{"compound": "Ca5(BO3)3F", "space_group": "Cm, no. 8", "method": "DFT (r2SCAN)", "average volume per atom [Å3/atom]": 12.6, "experiment": "volume 12.59 Å³/atom (diffraction)"}
{"compound": "TmPtCu3In", "space_group": "P63/mmc", "method": "DFT (r2SCAN)", "average volume per atom [Å3/atom]": 16.6}
{"compound": "NaTl3Be2F8", "space_group": "P-3m1", "method": "r2SCAN+rVV10", "average volume per atom [Å3/atom]": 14.7}
{"compound": "TaNbCo2B4", "space_group": "Pmc21", "method": "DFT (r2SCAN)", "average volume per atom [Å3/atom]": 9.4}
{"compound": "CuNbO3F", "space_group": "P-1, no. 2", "method": "DFT (r2SCAN)", "average volume per atom [Å3/atom]": 12.5, "experiment": "volume 12.44 Å³/atom (diffraction)"}
{"compound": "CsKNaSb", "space_group": "P-3m1, no. 164", "method": "HSEsol", "average volume per atom [Å3/atom]": 40.2}
{"compound": "MgIr2", "space_group": "Fd-3m, no. 227", "method": "DFT (r2SCAN)", "average volume per atom [Å3/atom]": 16.3, "experiment": "MgIr2 (P63/mmc): volume 16.17 Å³/atom (diffraction)"}
{"compound": "LaSnF7", "space_group": "Pmmn", "method": "r2SCAN+rVV10", "average volume per atom [Å3/atom]": 13.7}